{"formula": "lanthanum lutetium oxide", "sg": "P3m1, trigonal", "case": "under biaxial strain of +2.4% in the (0001) plane", "xc": "PBE+D3(BJ)", "atomic volume [Å³ per atom]": 14.6}
{"formula": "NiPdIn2", "sg": "C2/m, monoclinic", "xc": "GGA-PBEsol", "atomic volume [Å³ per atom]": 18.4}
{"formula": "Y2GeSiO7", "sg": "Cm, monoclinic", "case": "+1.5% [001] uniaxial strain", "xc": "SevenNet-0 (machine-learned potential)", "atomic volume [Å³ per atom]": 14.1}
{"formula": "SmY2O4Cl", "sg": "P4/mmm", "xc": "GGA-PBE", "atomic volume [Å³ per atom]": 17.6}
{"formula": "Bi2Ti2O7", "sg": "Fd-3m", "xc": "SevenNet-l3i5 (machine-learned potential)", "atomic volume [Å³ per atom]": 12.8}
{"formula": "hexagonal molybdenum ditelluride", "xc": "rev-vdW-DF2", "atomic volume [Å³ per atom]": 25.4, "observed": "volume = 24.96 Å³/atom (diffraction)"}
{"formula": "Si2GeSn", "sg": "Pmm2, orthorhombic", "case": "under biaxial strain of -0.8% in the (001) plane", "xc": "GFN1-xTB (tight binding)", "atomic volume [Å³ per atom]": 24.5}
{"formula": "Li4TaCo3O8", "sg": "R-3m, rhombohedral", "xc": "GGA-PBEsol", "atomic volume [Å³ per atom]": 9.0}
{"formula": "TiMoCo", "sg": "Ima2, orthorhombic", "case": "under biaxial strain of -1.2% in the (100) plane", "xc": "GGA-PBEsol", "atomic volume [Å³ per atom]": 13.5}
{"formula": "HgZnSe2", "sg": "R3m, rhombohedral", "xc": "PET-OMat-S (machine-learned potential)", "atomic volume [Å³ per atom]": 27.1}
{"formula": "germanium-II", "xc": "GGA-PBE", "atomic volume [Å³ per atom]": 20.0, "observed": "Ge (Fd-3m): volume = 22.63 Å³/atom (298 K, diffraction)"}
{"formula": "GeSiN2O", "sg": "P1, triclinic", "case": "71% unlike-species pairs, P1 ordering", "xc": "MACE-MPA-0 (machine-learned potential)", "atomic volume [Å³ per atom]": 13.2}
{"formula": "Ga2AlSb3", "sg": "I-4m2", "xc": "PET-OMat-S (machine-learned potential)", "atomic volume [Å³ per atom]": 30.1}
{"formula": "CdZnTe2", "sg": "P3m1, trigonal", "xc": "GGA-PBE", "atomic volume [Å³ per atom]": 32.6}
{"formula": "CaF2-type platinum dialuminide", "case": "under biaxial strain of -2% in the (001) plane", "xc": "PET-OMAD-S (machine-learned potential)", "atomic volume [Å³ per atom]": 16.8, "observed": "unstrained PtAl2 (Fm-3m): volume = 17.20 Å³/atom (diffraction)"}
{"formula": "PdPBr", "sg": "P212121, orthorhombic", "case": "under biaxial strain of -1.5% in the (100) plane", "xc": "GGA-PBE", "atomic volume [Å³ per atom]": 21.4}